First-principles data

Formula	Symmetry	System	Theory	Remark	Result	lab value
Ga$_2$TeSe	P3m1, #156	free-standing 2D crystal, 1 layer	PBE+D3(BJ)	doubtful	electron affinity χ 4.2 eV	-
Na2Mn2PAs	P4mm	Sb substituting for P, 1 in 4	PET-OMat-S (machine-learned potential)	-	substitutional energy 1.3 eV	-
BiSb	R3m	(11-20) surface, 8.8 Å film	hybrid DFT (HSE06)	-	valence band maximum below the vacuum level 4.5 eV	-
L11 CuNi	R$\bar{3}$m, #166	(10$\bar{1}$0) slab, 3.6 Å film	DFT (PBEsol)	-	surface energy σ 2.3 J/m^2	-
PdSe (palladium(II) selenide)	P6$_3$/mmc, #194	(11$\bar{2}$0) slab, 3.8 Å film	DFT (r2SCAN)	-	density of states N(E) averaged over approximately E$_F$ ± 0.2 eV 0.897 states/eV per atom	-
BeZnO2	P3m1	Li substituting for Zn, 1 in 9	DFT (PBE)	doubtful	total spin moment per cell 0.179 μB; maximum site-projected spin moment 0.018 μB	-
rutile germania	-	neutral germanium monovacancy, 24-atom cell	LAK	-	calculated widest gap in the density of states around E$_F$ 1.853 eV; calculated energy of the lowest unoccupied state relative to the highest occupied state 0.000 eV	undoped GeO2 (rutile, P42/mnm): band gap 4.68 eV (10 K, optical absorption)
C40 tantalum disilicide	P6$_2$22, #180	(0001) slab, 6.6 Å film	SevenNet-0 (machine-learned potential)	-	surface energy σ 1.7 J/m^2	-
(112̄0)-oriented Cd₃SSeTe surface	P3m1, trigonal	film thickness 6.6 Å	PET-MAD-S 1.6+D3(BJ) (machine-learned potential)	-	surface energy σ 0.5 J/m^2	-
La$_2$SbBi	R$\bar{3}$m, #166	(11$\bar{2}$0) slab, 9.2 Å film	DFT (PBEsol)	-	surface energy σ 1.0 J/m^2	-
MoW$_2$NbSe$_8$	Pmm2, #25	gallium replacing tungsten (site 2 of 2), 1 in 4	r2SCAN+rVV10	doubtful: it includes the strain energy of another functional's geometry	substitutional energy 2.9 eV	-
Ga$_3$Al$_5$PAs$_7$	Cm, #8	-	DFT (PBE)	-	crystallographic density D$_x$ 4.014 g/cm3; mean nearest-neighbour (NN) spacing 2.458 Å; cell parameter a 13.38 Å; b lattice parameter 4.039 Å; c 13.98 Å; cell angle beta (conventional cell) 100.0 degrees	-
Sn$_2$Ge$_2$SeTe$_3$	Cm, #8	(010) slab, 4.3 Å film	RPBE	-	electron affinity χ 3.6 eV	-
geikielite (MgTiO3)	R-3	(0001) surface, 4.7 Å film	HSEsol	-	valence band maximum below the vacuum level 5.0 eV	-
CdHg3S2Te2	Cmm2	-	MACE-MPA-0 (machine-learned potential)	-	volume per atom 32 Å3/atom	-
Al$_2$NiRu	P4/mmm, #123	(110) slab, 8.4 Å film	DFT (PBE)	doubtful: it includes the strain energy of another functional's geometry	surface energy σ 1.9 J/m^2	-
Ti$_4$SSe$_7$	Pm, #6	phosphorus replacing selenium (site 7 of 7), 1 in 28	PBE+D3(BJ)	-	cell parameter a 5.976 Å; b lattice parameter 3.446 Å; c 12.17 Å; mean dopant–neighbour distance over the 3 closest atoms 2.411 Å; relative change in volume per atom 0.501 %	-
LaBN$_2$	P$\bar{1}$, #2	neutral boron monovacancy (site 1 of 3), 24-atom cell	DFT (PBEsol)	-	total spin moment per cell 1 μB; maximum site-projected spin moment 0.154 μB	-
Mo$_5$W$_2$	C2/m, #12	chromium replacing molybdenum (site 3 of 3), 1 in 20	DFT (r2SCAN)	doubtful: it includes the strain energy of another functional's geometry	substitutional energy 0.6 eV	-
LaB$_6$ (lanthanum hexaboride)	Pm$\bar{3}$m, #221	-	DFT (PBEsol)	-	density of states N(E) averaged over approximately E$_F$ ± 0.4 eV 0.129 states/eV per atom	-
AgAlO$_2$ (silver aluminate)	P6$_3$/mmc, #194	cadmium replacing aluminum, 1 in 8	DFT (PBEsol)	-	substitutional energy 7.5 eV	-
Ba4ICl7	Pm	-	HSE06@PBE	-	calculated widest gap in the density of states around E$_F$ 5.191 eV; calculated energy of the lowest unoccupied state relative to the highest occupied state 5.191 eV	-
TaVNbTiO$_8$	Pm, #6	-	DFT (PBEsol)	-	volume per atom 11 Å3/atom	-
AlGa$_3$In$_4$N$_8$	Cm, #8	-	DFT (r2SCAN)	-	calculated widest gap in the density of states around E$_F$ 0.926 eV; calculated energy of the lowest unoccupied state relative to the highest occupied state 0.926 eV	-